Benchmark for TlH2PO3 (Pna21)

Volume. In the lab it is 14.14 Å³/atom (150 K, diffraction). Calculations give 14.44 Å³/atom with DFT-r2SCAN.